Calculations on Mg$_2$CdO$_3$ (C2/m) ((100) plane strained biaxially by +1.5%) with HSE06@PBE yield a calculated smallest direct gap of 3.863 eV.
With LDA, we obtain for a sheet of Bi2Te3 (+2.25% biaxial strain in its plane) an ionization energy of 5.7 eV.
Experimentally, unstrained InGaZnO4 (R-3m) has a band gap of 3.27 eV (powder, optical gap). With HSEsol, we obtain for IGZO (InGaZnO$_4$) (R3m) ((0001) plane strained biaxially by -0.8%) a calculated smallest direct gap of 2.696 eV.
With LDA (VWN), we obtain for HfZr$_2$S$_3$Se$_3$ (P3m1) a calculated band gap of 0.5 eV.
Calculations on a sheet of Sb2S3 with PBEsol yield an ionization energy of 5.8 eV.
Calculations on PtInSn (F$\bar{4}$3m) with PBEsol yield a formation energy of -0.5 eV per atom.
With MACE-MPA-0 (machine-learned potential), we obtain for Y$_3$Si$_6$N$_{11}$ (P4bm) ((001) plane strained biaxially by +0.5%) an energy relative to the unstrained cell of 0.663 meV/atom and a mean in-plane stress, positive in tension of 1.746 GPa.
With PBEsol, we obtain for D019 Ti$_3$Sn (P6$_3$/mmc) a formation energy of -0.4 eV per atom.
Calculations on YGa$_5$N$_6$ (P3m1) with r2SCAN yield a calculated band gap of 2.1 eV.
With PBE, we obtain for Sr$_2$SbVO$_6$ (Pm) (remark: doubtful: the k-mesh, or the interpolation on it, may be too coarse) a magnetic moment of 0.1 μB per atom.
Calculations on Ge$_3$SiC$_2$ (P3m1) (under 0.5 GPa pressure) with PBEsol yield a volume of 15 Å³ per atom.
With LDA, we obtain for Zn$_6$STe$_5$ (Cm) a hole mass (harmonic mean over directions) of 0.196 m_e.
With rSCAN, we obtain for a 2D slab of InGaS$_2$ an electron effective mass of 0.23 electron masses.
Calculations on a 2D slab of Mo$_2$S$_3$Se with GFN1-xTB (tight binding) yield a mean in-plane Young's modulus of the sheet of 77.85 N/m.
With PBE, we obtain for WIrO6 (P4/mmm) a volume of 14 Å³ per atom.
Calculations on KBiHf$_2$O$_6$ (Amm2) ((100) plane strained biaxially by +1.5%) with HSE06@PBE yield a calculated band gap of 5.2 eV.
Calculations on SiC3 (P-4m2) with PET-OMAD-S (machine-learned potential) yield a bulk modulus of 271 GPa.
Calculations on In$_2$Ga$_2$PSb$_3$ (R3m) (in the In$_2$Ga$_2$AsSb$_3$ lattice) with r2SCAN yield a calculated band gap of 0.0 eV.
Calculations on RhPtAl2 (P4/mmm) (on the lattice of RhNiAl2) with PBEsol yield a density of states within about 0.2 eV of the Fermi level of 0.517 states/eV per atom and a mean Fermi velocity of 4.952 10⁵ m/s.
In the lab, GaSb (F-43m) shows a shear modulus of 34.2 GPa (isotropic average of measured elastic constants), a Young's modulus of 76 GPa (sphalerite), a C11 of 88.5 GPa (single crystal, 298 K, adiabatic), a C12 of 40.33 GPa (298 K, ultrasonic wave velocities), a C44 of 43.2 GPa (300 K) and a Poisson's ratio of 0.248 (isotropic average of measured elastic constants). With PBE+D3, we obtain for zinc-blende gallium antimonide a shear modulus (Hill average) of 30.26 GPa, a Young's modulus (Hill average) of 75.00 GPa, an elastic constant C11 of 75.70 GPa, an elastic constant C12 of 34.10 GPa, an elastic constant C44 of 38.90 GPa and a Poisson's ratio (Hill average) of 0.239.
With mBJ, we obtain for Mo2SSe2Te (P3m1) (-1.6% biaxial strain in the (0001) plane) a calculated band gap of 0.7 eV.
With LDA, we obtain for Cd$_2$SeTe (Pmn2$_1$) (shear strain of +2.25% between the [001] and [100] directions) (remark: doubtful: the gap is so narrow that the bands may be crossed or inverted) a calculated band gap of 0.1 eV.
Calculations on fluorite-type CoSi2 (Fm-3m) with LDA yield a density of states within about 0.2 eV of the Fermi level of 0.330 states/eV per atom and a mean Fermi velocity of 7.755 10⁵ m/s.
With r²SCAN+rVV10, we obtain for gold (Au) (I4/mmm) an elastic constant C44 of 34.58 GPa.
Calculations on PdCr2RuP4 (P-3m1) (+2.4% biaxial strain in the (0001) plane) with MACE-MPA-0 (machine-learned potential) yield a volume of 14 Å³ per atom.
With EAM (force field), we obtain for TiMo (Cmmm) (+1% biaxial strain in the (001) plane) (remark: doubtful: it relaxed to a cell whose proportions differ from the given one's by over 8%) an energy relative to the unstrained cell of 3.328 meV/atom and a mean in-plane stress, positive in tension of 3.176 GPa.
Calculations on fluorite-type nickel disilicide with AM05 yield a density of states within about 0.2 eV of the Fermi level of 0.296 states/eV per atom and a mean Fermi velocity of 6.552 10⁵ m/s.
With PET-OMat-S (machine-learned potential), we obtain for In$_2$BiSbS$_4$ (C2/m) a bulk modulus of 44 GPa.
With PBEsol, we obtain for ZrRuCo5Ge6 (Cmm2) (+3% biaxial strain in the (010) plane) a lattice constant a of 5.130 Å, a lattice constant b of 8.712 Å, a lattice constant c of 7.956 Å, a density of 8.618 g/cm³, a mean distance to the nearest neighbour of 2.471 Å and a shortest distance from Zr to its first shell of neighbours of 2.703 Å.
Measurements on YSe (Fm-3m) find a volume of 23.19 Å³/atom (diffraction). Calculations on rock-salt YSe (Fm-3m) with PBEsol yield a volume of 23 Å³ per atom.
In experiments on In2S3 (I41/amd), the formation enthalpy is -355.6 kJ/mol, or -0.7371 eV/atom (298 K). With LDA, we obtain for indium(III) sulfide (In$_2$S$_3$) (R$\bar{3}$m) a formation energy of -0.7 eV per atom.
Calculations on a 2D slab of Ga$_2$SeTe$_2$ (in the Sb$_2$SeTe$_2$ lattice) with PBEsol yield a mean distance to the nearest neighbour of 2.771 Å, a height between the outermost atoms of 5.960 Å and a mean distance from the Ga site to its 6 nearest neighbours of 2.831 Å.